DFT results

ScAl2AsTe3 (P3m1), (11-23) surface; r²SCAN+rVV10 (remark: perhaps lowered by a distortion); surface energy per unit area 0.68 J/m2
Tl2In3Re5O20 (C2/m); r2SCAN; net magnetization 0.00 μ_B/atom
Y3Pd15Bi2 (P4/mmm); r2SCAN; volumetric mass density 11.02 g cm⁻³; energy relative to competing phases 7 meV atom⁻¹; energy of cohesion 4.54 eV/atom; Fermi-level density of states 0.34 per eV per atom
HfAuIn (F-43m); LDA; compression modulus 136 GPa
Fe5Co3 (Im-3m); r2SCAN; shear modulus of elasticity 122 GPa; elastic modulus 306 GPa
FeCoPt7 (P312), (0001)-oriented surface; r2SCAN; electron work function 5.26 eV
RhBi3 (Pnma); r²SCAN+rVV10; volumetric mass density 11.21 g cm⁻³; energy relative to competing phases 41 meV atom⁻¹; energy of cohesion 3.47 eV/atom; Fermi-level density of states 0.53 per eV per atom [experimental value: density 11.34 g/cm³ (powder, 293 K, annealed at 250 C, immersion in CCl4)]
B2 RbBr; r²SCAN+rVV10; compression modulus 20 GPa [experimental value: bulk modulus 14.8 GPa (CsCl structure, high-pressure phase, equation-of-state fit extrapolated to zero pressure, high-pressure X-ray diffraction)]
NaLa2FeO6 (P21/c); HSE06; calculated bandgap 2.80 eV
CsBa2Ir2Si7 (Cmcm); PBEsol; specific surface energy of the easiest face in its most favourable termination 0.04 J/m2; electron work function for the energetically most favorable surface orientation and termination 1.34 eV
double perovskite Ca2ScOsO6, (100)-oriented surface, on: cation; r2SCAN; CO adsorption energy at a metal or metalloid cation site -1.63 eV
MgZnSi2O6 (R3); r2SCAN; calculated smallest direct band-gap energy Eg,dir 5.27 eV
Zn24Se6S17 (Pm); r2SCAN; compression modulus 70 GPa
ScNi4Ge2 (P42/mnm); r2SCAN; compression modulus 166 GPa
InGaTeSe (P-6m2); HSE06; calculated bandgap 1.05 eV
Ni8PdPt3Ir4O32 (Pmm2), (100)-oriented surface; r2SCAN; surface energy per unit area 1.32 J/m2
Cs2LiAlTe2Br2 (P2/c); HSE06; calculated bandgap 2.77 eV
orthorhombic MgSiN2 (Pna21), (110)-oriented surface; LDA; surface energy per unit area 2.24 J/m2
MoO3 (P63); r2SCAN; V/N 15.0 Å^3/atom [experimental value: MoO3 (Pnma): volume 12.69 Å³/atom (diffraction)]
TiAuIn (F-43m); HSE06; calculated smallest direct band-gap energy Eg,dir 1.16 eV; calculated band gap with SOC 0.67 eV
K16PdTi15S40 (P1), gap: own, wavelength: 589, thickness: 500; r²SCAN with independent particles and r²SCANh's gap, where absorption reaches 1 per μm; photon energy at which the absorption coefficient reaches 1 μm⁻¹ 1.37 eV
Zn9In(CN2)10 (P1); SCAN; volumetric mass density 3.45 g cm⁻³
CuMg6Ni11O18 (P1); r²SCAN+U; V/N 9.2 Å^3/atom
LiBeSb (F-43m); r2SCAN; V/N 17.0 Å^3/atom [experimental value: LiBeSb (P63mc): volume 16.78 Å³/atom (diffraction)]
B14As3P11 (R3m); r²SCAN+rVV10; net magnetization 0.00 μ_B/atom
NaSr3SbO6 (R-3c), interstitial Na; r2SCAN; binding energy for single-Na insertion -2.74 eV; insertion voltage for a single Na atom -2.74 V; relaxation volume of one Na interstitial 13.8 Å3; change in total magnetic moment of the cell on adding one Na atom 0.96 Bohr magnetons; onset potential for sodium insertion -2.74 V
Ba2C3 (C2/m); r2SCAN; enthalpy of formation -0.14 eV/atom
W3BeB3 (Cmcm), (001) surface; r2SCAN; surface energy per unit area 2.87 J/m2
Mn5Bi (P4/nmm); r2SCAN (remark: the magnetic order is undecided); site magnetic moment (max.) 3.94 Bohr magnetons; saturation magnetization 0.00 T; absolute spin polarisation at the Fermi level 0.00 %; E(lowest non-FM order) − E(FM) -240 meV per magnetic atom
Ca2PbSnSi2O10 (P-1); r2SCAN; volumetric mass density 5.11 g cm⁻³; energy relative to competing phases 9 meV atom⁻¹; energy of cohesion 5.57 eV/atom
Pd5ZnSe (P4/mmm); r2SCAN; volumetric mass density 10.26 g cm⁻³; energy relative to competing phases -15 meV atom⁻¹; energy of cohesion 3.84 eV/atom; Fermi-level density of states 0.26 per eV per atom
RbZr2SeS3 (Cmcm); r²SCAN+rVV10; site magnetic moment (max.) 0.13 Bohr magnetons; saturation magnetization 0.03 T; absolute spin polarisation at the Fermi level 58 %; E(lowest non-FM order) − E(FM) 12 meV per magnetic atom